First-principles data

At the DFT (PBEsol) level, Sn4CGe3 [Amm2] shows a crystal density of 5.853 g/cm3, an average nearest-neighbor distance ⟨d_NN⟩ of 2.427 Å, a lattice parameter a of 4.117 Å, a b lattice parameter of 8.291 Å, a lattice parameter c of 11.71 Å and an average distance from the Sn site to its first coordination shell of 2.443 Å. Experiment gives Ho2O2S (P-3m1) a density of 8.02 g/cm³ (X-ray) and a = 3.782, c = 6.58 Å (La2O3 type). According to DFT (PBEsol), Ho2O2S [P-3m1] has a crystal density of 8.248 g/cm3, an average nearest-neighbor distance ⟨d_NN⟩ of 2.362 Å, a lattice parameter a of 3.750 Å, a lattice parameter c of 6.513 Å and a S-site bond length averaged over the 6 nearest neighbours of 2.837 Å. Experimentally, Ba2ZrO4 (I4/mmm) has a = 4.205, c = 13.587 Å (diffraction). At the DFT (PBE) level, Ruddlesden-Popper Ba2ZrO4 [I4/mmm] shows a crystal density of 5.861 g/cm3, an average nearest-neighbor distance ⟨d_NN⟩ of 2.280 Å, a lattice parameter a of 4.229 Å, a lattice parameter c of 13.62 Å and a Zr-site bond length averaged over the 6 nearest neighbours of 2.120 Å. At the DFT (PBEsol) level, SiSn [Fmmm] shows a crystal density of 4.331 g/cm3, an average nearest-neighbor distance ⟨d_NN⟩ of 2.514 Å, a lattice parameter a of 4.160 Å, a b lattice parameter of 9.899 Å, a lattice parameter c of 10.93 Å and a Sn-site bond length averaged over the 4 nearest neighbours of 2.682 Å. According to r2SCAN meta-GGA, BaHfSn2O7 [Imma] has a crystal density of 7.519 g/cm3, an average nearest-neighbor distance ⟨d_NN⟩ of 2.101 Å, a lattice parameter a of 7.179 Å, a b lattice parameter of 7.530 Å, a lattice parameter c of 10.87 Å and a Sn-site bond length averaged over the 6 nearest neighbours of 2.072 Å. According to r2SCAN meta-GGA, SrAl2PbO6 [I-42m] has a crystal density of 6.967 g/cm3, an average nearest-neighbor distance ⟨d_NN⟩ of 2.001 Å, a lattice parameter a of 5.306 Å, a lattice parameter c of 7.530 Å and a Pb-site bond length averaged over the 4 nearest neighbours of 2.225 Å. At the DFT (PBEsol) level, ScGaAl2O6 [R3] (R3 configuration, 50% heteroatomic pairs) shows a crystal density of 4.583 g/cm3, an average nearest-neighbor distance ⟨d_NN⟩ of 1.906 Å, a lattice parameter a of 4.972 Å and a lattice parameter c of 26.88 Å. At the DFT (PBE) level, Ti6AlN7 [C2/m] shows a crystal density of 5.175 g/cm3, an average nearest-neighbor distance ⟨d_NN⟩ of 2.069 Å, a lattice parameter a of 9.470 Å, a b lattice parameter of 4.213 Å, a lattice parameter c of 6.699 Å and a conventional unit cell angle β of 98.14 deg. According to r2SCAN meta-GGA, Ti4Ta2CN [P-3m1] has a crystal density of 8.537 g/cm3, an average nearest-neighbor distance ⟨d_NN⟩ of 2.318 Å, a lattice parameter a of 2.982 Å, a lattice parameter c of 14.64 Å and a Ta-site bond length averaged over the 12 nearest neighbours of 2.993 Å. In experiments on MgO (Fm-3m), the density is 3.58 g/cm³ (Irtran 5) and a = 4.21 Å (face-centered cubic, single crystal). According to r2SCAN meta-GGA, periclase (MgO) has a crystal density of 3.627 g/cm3 and a lattice parameter a of 4.195 Å. At the r2SCAN meta-GGA level, ZrWSi4 [P2] shows a crystal density of 7.239 g/cm3, an average nearest-neighbor distance ⟨d_NN⟩ of 2.563 Å, a lattice parameter a of 4.811 Å, a b lattice parameter of 6.615 Å, a lattice parameter c of 8.377 Å and a conventional unit cell angle β of 90.83 deg. According to DFT (PBE), CsLiCoF4 [P4/mmm] (remark: not the ground state) has a crystal density of 3.844 g/cm3, an average nearest-neighbor distance ⟨d_NN⟩ of 2.195 Å, a lattice parameter a of 4.084 Å, a lattice parameter c of 7.116 Å and a Co-site bond length averaged over the 6 nearest neighbours of 2.023 Å. At the DFT (PBE) level, RuCo3 [C2/m] shows a crystal density of 9.939 g/cm3, an average nearest-neighbor distance ⟨d_NN⟩ of 2.505 Å, a lattice parameter a of 8.399 Å, a b lattice parameter of 2.550 Å, a lattice parameter c of 4.405 Å and a conventional unit cell angle β of 100.2 deg. In experiments on Na2SrSiS4 (trigonal, R3c), the density is 2.638 g/cm³ (calculated from X-ray cell). According to r2SCAN meta-GGA, Na2SrSiS4 [I-42m] has a crystal density of 2.575 g/cm3, an average nearest-neighbor distance ⟨d_NN⟩ of 2.391 Å, a lattice parameter a of 7.073 Å, a lattice parameter c of 7.474 Å and a Si-site bond length averaged over the 4 nearest neighbours of 2.133 Å. In experiments on unstrained FeNi2S4 (violarite, spinel type, Fd-3m), the density is 4.725 g/cm³ (298 K, X-ray diffraction). At the DFT (PBEsol) level, violarite (FeNi2S4) [Fd-3m] ((110) in-plane biaxial strain of -1%) shows a crystal density of 5.118 g/cm3, an average nearest-neighbor distance ⟨d_NN⟩ of 2.127 Å, a shortest S nearest-neighbour distance of 2.077 Å, a longest S bond length in the first coordination shell of 2.261 Å and an out-of-plane strain ε_⊥ for the (110) orientation of 1.074 %. At the DFT (PBEsol) level, Ru7Ag3 [P-6m2] shows a crystal density of 11.99 g/cm3, an average nearest-neighbor distance ⟨d_NN⟩ of 2.636 Å, a lattice parameter a of 2.722 Å, a lattice parameter c of 22.25 Å and an Ag-site bond length averaged over the 12 nearest neighbours of 2.811 Å. At the DFT (PBE) level, BVSi2 [R3m] shows a crystal density of 3.902 g/cm3, an average nearest-neighbor distance ⟨d_NN⟩ of 2.232 Å, a lattice parameter a of 3.016 Å, a lattice parameter c of 19.11 Å and an average distance from the Si site to its first coordination shell of 2.264 Å. At the DFT (PBEsol) level, LaMg2Al3 [P6/mmm] shows a crystal density of 3.456 g/cm3, an average nearest-neighbor distance ⟨d_NN⟩ of 2.896 Å, a lattice parameter a of 5.712 Å, a lattice parameter c of 4.566 Å and a Mg-site bond length averaged over the 6 nearest neighbours of 2.816 Å. According to DFT (PBEsol), NbWO5 [I4mm] has a crystal density of 4.621 g/cm3, an average nearest-neighbor distance ⟨d_NN⟩ of 1.873 Å, a lattice parameter a of 5.237 Å, a lattice parameter c of 9.350 Å and a Nb-site bond length averaged over the 5 nearest neighbours of 1.929 Å. According to DFT (PBEsol), In2BN3 [P63mc] has a crystal density of 6.426 g/cm3, an average nearest-neighbor distance ⟨d_NN⟩ of 1.851 Å, a lattice parameter a of 3.230 Å, a lattice parameter c of 16.15 Å and an In-site bond length averaged over the 4 nearest neighbours of 2.093 Å. At the DFT (PBEsol) level, Mg6ZnS7 [R-3m] shows a crystal density of 3.015 g/cm3, an average nearest-neighbor distance ⟨d_NN⟩ of 2.573 Å, a lattice parameter a of 3.647 Å, a lattice parameter c of 62.48 Å and a S-site bond length averaged over the 6 nearest neighbours of 2.578 Å. At the DFT (PBE) level, Mg2AsBr [R-3m] shows a crystal density of 3.618 g/cm3, an average nearest-neighbor distance ⟨d_NN⟩ of 2.762 Å, a lattice parameter a of 4.048 Å, a lattice parameter c of 19.74 Å and an As-site bond length averaged over the 6 nearest neighbours of 2.647 Å. At the DFT (PBE) level, TlAlPAs [P3m1] shows a crystal density of 5.446 g/cm3, an average nearest-neighbor distance ⟨d_NN⟩ of 2.520 Å, a lattice parameter a of 4.147 Å, a lattice parameter c of 6.905 Å and a Tl-site bond length averaged over the 4 nearest neighbours of 2.642 Å. As measured, PdF2 (P42/mnm) has a density of 5.8 g/cm³ (tetragonal) and a = 4.956, c = 3.389 Å (rutile, X-ray powder diffraction). According to DFT (PBE), rutile PdF2 [P42/mnm] has a crystal density of 5.649 g/cm3, a lattice parameter a of 4.915 Å, a lattice parameter c of 3.515 Å and a Pd-site bond length averaged over the 6 nearest neighbours of 2.187 Å.